Calculated properties

crystal, symmetry, case, functional, remark, average volume per atom [Å³/atom], measured
rhombohedral Cd2Hg3SSe4, "R3m, rhombohedral", -, Hartree-Fock+SOC, -, 30.4, -
tetragonal PbNi2Sn2O7, "I4/mmm, tetragonal", -, SevenNet-0 (machine-learned potential), not the ground state, 12.4, -
rock-salt lead selenide, "Fm-3m, cubic", -1.2% axial strain in the [111] direction, DFT (LDA), -, 27.4, "unstrained PbSe (Fm-3m): volume = 28.45 Å³/atom (120 K, diffraction)"
monoclinic Ag2CdSnSe3S, "Pm, monoclinic", -, DFT-r2SCAN, -, 27.3, -
rhombohedral LiLuSi2O6, "R-3, rhombohedral", -, OFR2, -, 10.4, -
monoclinic Al7GaC2O8, "Cm, monoclinic", -, DFT-r2SCAN, -, 12.5, -
orthorhombic RbLiBr2, "Immm, orthorhombic", at 4.5 GPa, WC, -, 25.8, RbLiBr2 (Cmcm) at ambient pressure: volume = 31.56 Å³/atom (diffraction)
tetragonal W2Si, "I4/mcm, tetragonal", -, DFT (LDA), -, 14.0, -
orthorhombic La2Ni2AsSb, "Amm2, orthorhombic", -, MACE-MPA-0 (machine-learned potential), -, 22.3, -
monoclinic PbMg5Se6, "C2/m, monoclinic", -, r²SCAN+rVV10, -, 21.9, -
Mg3Rh2Ni, Cmmm, -, AM05, -, 14.4, -
LaZnGa2, R-3m, -, HSE12s, -, 22.1, -
tetragonal Au2PdIn, "I-4m2, tetragonal", -, r²SCAN+rVV10, -, 17.2, -
Sc3AlN4, C2/m, +1.5% biaxial strain in the (001) plane, PET-MAD-S 1.6 (machine-learned potential), -, 10.8, -
BaCdGa2Al, I-4m2, -, DFT-HSE06, -, 23.9, -
In3GaAlAs5, R3m, -, PET-MAD-S 1.6 (machine-learned potential), -, 26.2, -